First-principles data

orthorhombic Ba1 Ge1 Si1 Zn2 in No. 44
functional: PET-MAD-S 1.6 (machine-learned potential)
remark: without LO-TO splitting
top zone-centre optical mode: 256 cm⁻¹

ZB InP, +0.8% [110] uniaxial strain
functional: DFT-PBEsol
lowest zone-center optical phonon frequency (negative if imaginary): 294.2 cm⁻¹
orientation-averaged phonon thermal conductivity at room temperature: 64.24 W/m-K
isotropic average of the lattice thermal conductivity tensor at room temperature in the absence of isotopic disorder: 64.89 W/m-K
lab value: unstrained InP (F-43m): thermal conductivity 67 W/(m K) (298 K)

tetragonal P1 Pt5 Zn1 in No. 123
functional: DFT-HSE06
density of states within about 0.2 eV of the Fermi energy: 0.323 states/eV per atom

TaMoRu3Ag3 in P-6m2
functional: PBEsol+DMFT
largest long-lived d-shell local moment in the paramagnetic state: 0.167 μ_B
max. d-shell μ_inst: 1.841 μ_B
quasi-particle mass in units of the bare band mass: 1.164

cubic Cd1 Ni1 Rh1 Sn1 in No. 216
functional: MACE-MPA-0 (machine-learned potential)
ΔEf: -0.2 eV per atom

gamma-Si3N4 in No. 227, +3% (111) biaxial strain
functional: non-SCC DFTB (tight binding)
cell volume per atom: 10 Å3/atom
lab value: unstrained Si3N4 (P63/m): volume 10.42 Å³/atom (diffraction)

tetragonal C1 V4 in No. 141
functional: DFT (LDA)
density of states within about 0.2 eV of the Fermi energy: 0.721 states/eV per atom

trigonal As2 Ba1 O8 Ti1 in No. 147
functional: DFT-r2SCAN
remark: doubtful
electron effective mass m*: 2.50 mₑ